First-principles data

Formula, Symmetry, System, Functional, Computed VBM–CBM gap [eV], measured
MoTi3NbN5, I4mm, on the lattice of HfTi3NbN5, LAK, 0.00, -
Ti3Nb2N5, R-3m, -3.6% biaxial strain in the (10-10) plane, PW91, 0.00, -
HfSn3Se8, P-3m1, -, PBE0, 1.27, -
Ag3In3Au2, Pmm2, at 4 GPa, DFT-PBE, 0.00, -
ordered Hf0.5Zr0.5SiO4, I-4m2, -, HSE06@PBE, 6.83, -
beta-AgBiSe2, -, -, DFT-PBE, 0.19, AgBiSe2 (P-3m1): band gap = 0.6 eV (at an unstated temperature)
Hf4Al2CN, P-3m1, +0.5% biaxial strain in the (0001) plane, DFT-r2SCAN, 0.00, -
Sr3CaF8, Pm-3m, -, DFT-PBE, 6.75, -